Computed values

SrTiO3 (space group R3m) by DFT-PBE → mass density 4.939 g/cc, average nearest-neighbour interatomic distance 2.058 Å, a 5.581 Å, unit-cell parameter c 6.860 Å, minimum pair distance r_min around Ti sites 1.898 Å; vs observed: SrTiO3 (Pm-3m): density 5.13 g/cm³ (specific gravity)
NiWZr (space group #74), spins antiparallel between neighbouring (110) planes by DFT-PBE → mass density 11.20 g/cc, average nearest-neighbour interatomic distance 2.710 Å
ZnMg3N (space group #221) by DFT-PBE → mass density 3.206 g/cc, average nearest-neighbour interatomic distance 2.322 Å, a 4.289 Å, average distance from the Mg site to its 2 nearest neighbors 2.144 Å
BAl3N4 (space group #12) by DFT-PBEsol → mass density 3.266 g/cc, average nearest-neighbour interatomic distance 1.704 Å, a 10.72 Å, b 2.960 Å, unit-cell parameter c 10.87 Å, lattice angle β of the conventional cell 119.4 degrees
ThCr2Si2-type Co2BaAs2 by DFT-PBE → mass density 6.722 g/cc, average nearest-neighbour interatomic distance 2.552 Å, a 3.984 Å, unit-cell parameter c 12.61 Å, average distance from the Co site to its 4 nearest neighbors 2.336 Å; vs observed: a = 3.954, c = 12.652 Å (powder X-ray diffraction)
Co3PdPt2 (space group P3m1) by DFT-PBEsol → mass density 14.37 g/cc, average nearest-neighbour interatomic distance 2.531 Å, a 2.658 Å, unit-cell parameter c 12.72 Å, average distance from the Pt site to its 12 nearest neighbors 2.697 Å
Mg2SiO4 (space group #227) by DFT (r2SCAN) → mass density 3.580 g/cc, average nearest-neighbour interatomic distance 1.778 Å, a 8.052 Å, minimum pair distance r_min around Mg sites 2.059 Å; vs observed: density 3.55 g/cm³ (γ spinel, 298 K, magnesium end-member), a = 8.071 Å (ringwoodite)
cubic PbHfO3 (space group Pm-3m) by DFT (r2SCAN) → mass density 10.31 g/cc, average nearest-neighbour interatomic distance 2.230 Å, a 4.119 Å, average distance from the Hf site to its 6 nearest neighbors 2.059 Å
GaAlNSb (space group R3m) by DFT-PBE → mass density 4.917 g/cc, average nearest-neighbour interatomic distance 2.136 Å, a 3.708 Å, unit-cell parameter c 19.78 Å, average distance from the N site to its 4 nearest neighbors 2.110 Å
TaZnNa2O4 (space group #187) by DFT-PBE → mass density 5.130 g/cc, average nearest-neighbour interatomic distance 2.041 Å, a 3.545 Å, unit-cell parameter c 10.60 Å, average distance from the Ta site to its 2 nearest neighbors 1.915 Å
HgMgSeTe (space group #160) by DFT-PBEsol → mass density 5.878 g/cc, average nearest-neighbour interatomic distance 2.677 Å, a 4.436 Å, unit-cell parameter c 21.46 Å, average distance from the Mg site to its 4 nearest neighbors 2.676 Å
Zn3Cd2S4Se (space group #160) by DFT-PBEsol → mass density 4.738 g/cc, average nearest-neighbour interatomic distance 2.368 Å, a 3.949 Å, unit-cell parameter c 48.91 Å, average distance from the Cd site to its 4 nearest neighbors 2.506 Å
GeZrTi2O8 (space group #35) by DFT-PBEsol → mass density 5.000 g/cc, average nearest-neighbour interatomic distance 1.936 Å, a 6.492 Å, b 6.571 Å, unit-cell parameter c 6.035 Å, average distance from the Ge site to its 6 nearest neighbors 1.920 Å
WTeReS9 (space group #156) by DFT-PBEsol → mass density 3.798 g/cc, average nearest-neighbour interatomic distance 2.259 Å, a 6.735 Å, unit-cell parameter c 8.749 Å, average distance from the S site to its 2 nearest neighbors 2.542 Å
rock-salt HoAs, biaxially strained by +3% in the (110) plane by DFT-PBEsol (remark: not the ground state) → mass density 8.132 g/cc, average nearest-neighbour interatomic distance 2.883 Å, minimum distance from Ho to its nearest neighbors 2.883 Å, longest Ho bond length in the first coordination shell 2.949 Å
pyrite-type CdSe2, biaxially strained by +1% in the (001) plane by DFT-PBEsol → mass density 6.158 g/cc, average nearest-neighbour interatomic distance 2.512 Å, minimum distance from Se to its nearest neighbors 2.382 Å, longest Se bond length in the first coordination shell 2.382 Å, strain perpendicular to the (001) plane -1.133 %
LuNi2Ga2C (space group I4/mmm) by DFT-PBE (remark: doubtful) → mass density 8.207 g/cc, average nearest-neighbour interatomic distance 2.198 Å, unit-cell parameter c 14.27 Å, first-shell ⟨d⟩ at the Ga site 1.966 Å
ZrTiN2 (space group R-3m) by DFT-PBE → mass density 6.372 g/cc, average nearest-neighbour interatomic distance 2.194 Å, a 3.141 Å, unit-cell parameter c 15.29 Å, minimum pair distance r_min around Ti sites 2.170 Å
GeSb2Te4 (space group I-4m2) by DFT-PBEsol → mass density 6.428 g/cc, average nearest-neighbour interatomic distance 2.962 Å, a 6.002 Å, unit-cell parameter c 11.86 Å, average distance from the Sb site to its 6 nearest neighbors 3.012 Å; vs observed: GeSb2Te4 (stable, layered, R-3m): density 6.467 g/cm³ (calculated from lattice parameters)
Al2PAs (space group #156) by DFT (LDA) → mass density 3.139 g/cc, average nearest-neighbour interatomic distance 2.378 Å, a 3.911 Å, unit-cell parameter c 19.16 Å, average distance from the Al site to its 4 nearest neighbors 2.395 Å
ilmenite NbNaO3 by DFT (r2SCAN) → mass density 4.267 g/cc, average nearest-neighbour interatomic distance 1.982 Å, a 5.341 Å, unit-cell parameter c 15.49 Å, minimum pair distance r_min around Nb sites 1.890 Å; vs observed: a = 5.335, c = 15.611 Å (diffraction); NbNaO3 (lueshite, Pbcm): density 4.44 g/cm³
NiPt5Co10 (space group #6) by DFT-PBEsol → mass density 13.98 g/cc, average nearest-neighbour interatomic distance 2.473 Å, a 4.457 Å, b 5.214 Å, unit-cell parameter c 8.298 Å, lattice angle β of the conventional cell 90.00 degrees
PdIrSi2 (space group #11) by DFT-PBEsol → mass density 10.22 g/cc, average nearest-neighbour interatomic distance 2.411 Å, a 5.436 Å, b 3.499 Å, unit-cell parameter c 6.060 Å, lattice angle β of the conventional cell 90.61 degrees
Al3NiCu (space group #156) by DFT-PBE → mass density 4.690 g/cc, average nearest-neighbour interatomic distance 2.446 Å, a 4.104 Å, unit-cell parameter c 4.932 Å, average distance from the Cu site to its 11 nearest neighbors 2.603 Å
Li2PbNb2O7 (space group I4/mmm) by DFT-PBE → mass density 5.887 g/cc, average nearest-neighbour interatomic distance 2.052 Å, a 3.992 Å, unit-cell parameter c 18.37 Å, average distance from the Pb site to its 12 nearest neighbors 2.819 Å
CuCr4AlTe8 (space group F-43m), -1.2% uniaxial strain along [110] by DFT-PBE → mass density 5.979 g/cc, average nearest-neighbour interatomic distance 2.658 Å, minimum distance from Cu to its nearest neighbors 2.619 Å, longest Cu bond length in the first coordination shell 2.619 Å, mean transverse normal strain 0.387 %
Mn5Si3-type Zr5Si3 by DFT (LDA) → mass density 6.073 g/cc, average nearest-neighbour interatomic distance 2.712 Å, a 7.894 Å, unit-cell parameter c 5.475 Å, first-shell ⟨d⟩ at the Zr site 2.802 Å; vs observed: density 5.88 g/cm³ (hexagonal, theoretical density), a = 7.886, c = 5.558 Å (Mn5Si3 type)
Ta4Ag (space group I4/mmm) by DFT-PBEsol → mass density 15.77 g/cc, average nearest-neighbour interatomic distance 2.827 Å, a 3.323 Å, unit-cell parameter c 15.86 Å, average distance from the Ta site to its 14 nearest neighbors 3.021 Å
MgCdSSe (space group #160) by DFT (LDA) → mass density 4.178 g/cc, average nearest-neighbour interatomic distance 2.471 Å, a 4.123 Å, unit-cell parameter c 20.07 Å, average distance from the Mg site to its 4 nearest neighbors 2.501 Å
PdPbF4 (space group #140) by DFT-PBE → mass density 6.603 g/cc, average nearest-neighbour interatomic distance 2.109 Å, a 5.991 Å, unit-cell parameter c 10.92 Å, average distance from the Pb site to its 8 nearest neighbors 2.583 Å; vs observed: density 6.92 g/cm³ (KBrF4 type, X-ray), a = 5.873, c = 10.833 Å (KBrF4 type)
CdCaB4H16 (space group #35) by DFT-PBEsol → mass density 1.601 g/cc, average nearest-neighbour interatomic distance 1.316 Å, a 8.726 Å, b 8.897 Å, unit-cell parameter c 5.662 Å, average distance from the Ca site to its 12 nearest neighbors 2.427 Å
Ti2Co (space group #225) by DFT-PBEsol → mass density 5.499 g/cc, average nearest-neighbour interatomic distance 2.475 Å, a 5.717 Å, average distance from the Ti site to its 4 nearest neighbors 2.475 Å